Within GGA-PBEsol, Sr₂InNbO₆ [P2₁/c, no. 14] is found to have an ε∞ of 4.76.
Within PBE0, hcp hafnium is found to have a bulk modulus B0 of 115 GPa. Experimentally, Hf (P63/mmc) has a bulk modulus of 109 GPa.
Within HSEsol, Li2BeF4 [R-3] is found to have a formation enthalpy of -3.26 eV/atom. In the lab, Li2BeF4 (R-3) shows a formation enthalpy of -2255.2 kJ/mol.
Sm2Ti2O5S2 [I4/mmm] was studied in HSEsol, where its atomic volume equals 14.8 A^3/atom. As measured, it has a volume of 15.22 Å³/atom (diffraction).
Within LAK, A15 Nb3Sn [Pm-3n] is found to have a magnetization M of 0.15 μ_B/atom.
CsCl-type thallium bromide [Pm3̄m, no. 221] was studied in r²SCAN, where its bulk modulus B0 equals 25 GPa. Experiment gives TlBr (Pm-3m) a bulk modulus of 22.5 GPa.
alpha-CdSO4 [Pmn21] was studied in RPBE, where its calculated minimum vertical gap between the valence and conduction bands equals 3.00 eV.
rutile MnF2 [P42/mnm] was studied in MS2, where its elastic stiffness c33 equals 163 GPa, its elastic stiffness c44 equals 26.2 GPa and its elastic stiffness c66 equals 67.8 GPa. When it is measured, the C33 is 167.6 GPa (rutile, single crystal, resonance frequency), the C44 is 30.9 GPa (rutile, single crystal, resonance frequency) and the C66 is 69.7 GPa (295 K, average of earlier room-temperature measurements).
Within r²SCAN, spinel cadmium ferrite (remark: in its own antiferromagnetic order) is found to have a magnetization M of 0.00 μ_B/atom.
cadmium tetraphosphide [P2₁/c, no. 14] was studied in BLYP, where its lattice constant a equals 5.475 Å, its lattice constant b equals 5.340 Å, its lattice parameter c equals 7.911 Å and its unit cell parameter beta equals 100.45 deg. Measurements on it find a = 5.27, b = 5.19, c = 7.66 Å (X-ray diffraction, on the paper's own axes).
Within BEEF-vdW, lanthanum oxysulfate [C2/c, no. 15] is found to have a lattice constant a of 14.526 Å, a lattice constant b of 4.340 Å, a lattice parameter c of 8.496 Å and a unit cell parameter beta of 107.19 deg. Experimentally, it has a = 14.349, b = 4.285, c = 8.386 Å (powder, neutron and X-ray diffraction, on the paper's own axes).
Within LAK, type-a potassium copper fluoride (remark: without LO-TO splitting) is found to have a top zone-centre optical mode of 517 cm-1.
orthorhombic neodymium orthoferrite (geometry optimized at the r²SCAN+U level) was studied in B3LYP (remark: 4f levels left out), where its calculated band-gap energy equals 3.55 eV. When it is measured, the optical gap is 2.06 eV (orthorhombic).
tetragonal barium tungstate was studied in r2SCAN+D4, where its formation enthalpy equals -2.90 eV/atom. As measured, it has a formation enthalpy of -1634 kJ/mol, or -2.823 eV/atom (tetragonal).
Na2Ga2GeS6 [Fdd2] was studied in OFR2, where its formation enthalpy equals -0.87 eV/atom.
beryllium silicate [R3̄, no. 148] was studied in optB86b-vdW, where its shear modulus (isotropic average) equals 95.1 GPa, its isotropic modulus of elasticity E equals 242 GPa, its aggregate Poisson's ratio equals 0.275, its elastic stiffness c11 equals 311 GPa, its elastic stiffness c12 equals 136 GPa and its elastic stiffness c13 equals 86.9 GPa. Measurements on it find a shear modulus of 98.9 GPa (phenacite, single crystal, 298 K, isotropic average), a C11 of 341.9 GPa, a C12 of 148 GPa and a C13 of 136 GPa (phenacite, single crystal, 298 K).
Within PET-OMATPES (a learned potential that was trained on r2SCAN), at its own relaxed structure and not DFT's, C15 LaPt₂ [Fd3̄m, no. 227] is found to have an atomic volume of 19.9 A^3/atom. Measurements on it find a volume of 19.43 Å³/atom (diffraction).
Within PBE0, nickel orthotellurate [R3, no. 146] is found to have a T_Debye of 561 K.
layered LiCoO2 [R-3m] (on the r2SCAN+U structure) was studied in CAM-B3LYP, where its calculated minimum vertical gap between the valence and conduction bands equals 7.77 eV.
half-Heusler TiPtSn [F-43m] was studied in MS2, where its calculated minimum vertical gap between the valence and conduction bands equals 1.68 eV.
cubic thallium manganese chloride was studied in B3LYP, where its atomic volume equals 27.0 A^3/atom.
trigonal cesium antimony chloride [P321, no. 150] was studied in r2SCAN-L, where its formation enthalpy equals -1.60 eV/atom.
Within BLYP, RbCuZrSe₃ [Cmcm, no. 63] is found to have a formation enthalpy of -1.17 eV/atom.
rock salt thulium arsenide was studied in revPBE, where its formation enthalpy equals -1.46 eV/atom. As measured, TmAs (Fm-3m) has a formation enthalpy of -72.8 kcal/mol (NaCl structure).